Calculated properties

[LDA] tetragonal Mn2AgAl intermetallic (space group P4/mmm), opposite spins on successive (001) layers (remark: doubtful): c-axis length = 7.148 angstrom
[r²SCAN] monoclinic CuTe2I (space group P21/c), applied [001]–[010] shear of +2.25% (remark: doubtful): electron effective mass = 0.74 m_0
[PBEsol] monoclinic RuIrCo2 intermetallic (space group C2/m), -1.6% axial strain in the [010] direction: density of states within about 0.2 eV of the Fermi energy = 1.417 states/eV per atom, average Fermi velocity = 3.352 10⁵ m/s, degree of spin polarisation around E_F = -7.54 %, largest atomic spin magnetic moment = 1.227 Bohr magnetons
[PW91] cubic SrVO3, spin-restricted: calculated energy band gap = 0.00 eV
[PBEsol] tetragonal cesium sodium gallium chloride (Cs2NaGaCl6) (space group P4/mmm): V/N = 27.4 Å^3/atom
[PBEsol] tetragonal In4NSb3 (space group P-4m2): density of states within about 0.2 eV of the Fermi energy = 0.222 states/eV per atom
[PBE+U] monoclinic lithium vanadium fluoride (LiVF5) (space group C2/c): V/N = 13.9 Å^3/atom
[PBE+D3(BJ)] GeSSe (space group P3m1), +1% uniaxial strain along [11-20]: ⟨ε_⊥⟩ = -0.357 %
[PBE] tetragonal titanium oxide (TiO2) (space group P42/nmc): V/N = 10.2 Å^3/atom [expt.: TiO2 (P42/mnm): volume = 10.41 Å³/atom (diffraction)]
[MACE-MPA-0 (machine-learned potential)] LuSi2NbO8 (space group I-4m2): compression modulus = 198 GPa
[PBE] Ge2Sb2Te5 (space group Cm), +1.5% uniaxial strain along [001]: V/N = 32.5 Å^3/atom
[PBE] ZrNb7N8 (space group P2/m): calculated energy band gap = 0.00 eV